Simulation summary

Sr2SiS4 (space group No. 11)
functional: r²SCAN, averaged at 300 K, over all directions
direction-averaged hole mass: 1.34 m0

TiTaSe (space group No. 129)
functional: optB86b-vdW
energy of exfoliation: 31.9 meV/Å^2

Sc5SiSe4 (space group No. 87)
functional: r²SCAN+rVV10
remark: 84% if the elements aren't told apart
dominant facet family's share of the equilibrium crystal shape (ECS) area: 49 %

NdRh2GeSi (space group P4/mmm), (001) surface, slab: large
functional: DFT-r2SCAN
energy of adsorption of CO (r²SCAN meta-GGA): -1.454 eV

Sc2TiIr5B2 (space group No. 127)
functional: DFT-r2SCAN
crystal elongation from the Wulff construction: 1
flatness of the minimum-surface-energy crystal shape: 1.13
dominant facet family's share of the equilibrium crystal shape (ECS) area: 45 %
Wulff-shape surface energy Σγ_hkl A_hkl/ΣA_hkl: 2.415 J/m²
nanoparticle formation energy (size 5 nm): -0.717 eV atom⁻¹
Wadell sphericity of the Wulff polyhedron: 0.96

rhombohedral Bi, (0001) slab
functional: DFT-r2SCAN
work function φ: 4.0 eV
experimental value: Bi (rhombohedral, R-3m): work function = 4.4 eV (photoelectric)

scheelite-type CaZnF4
functional: PBE0
average volume per atom: 13 Å³/atom
experimental value: volume = 13.00 Å³/atom (diffraction)

Zn8WTe7O32 (space group C2), (021) surface
functional: DFT-r2SCAN
γ_surf: 0.8 J/m²

Au4BiP10 (space group No. 160)
functional: DFT-r2SCAN
average volume per atom: 20 Å³/atom

Ga15RuSi16O48 (space group No. 8), (0 0 1) slab
functional: DFT-r2SCAN
γ_surf: 1.1 J/m²

YTe2 (space group No. 12)
functional: DFT-HSE06
calculated min. direct gap: 1.67 eV

PrHfSbO6 (space group No. 149)
functional: DFT-HSE06
remark: without spin-orbit coupling
electron complexity factor (HSE06): 1
smallest principal electron effective mass (HSE06): 0.44 m0
effective mass m* of electrons along the axis of largest mass from the HSE06 hybrid functional: 0.64 m0
minimum vertical separation between the two lowest conduction bands near the CBM (HSE06): 2.38 eV
assured HSE06 conduction-band complexity factor: 1
assured conduction-band density of states effective mass at the HSE06 level: 0.49 m0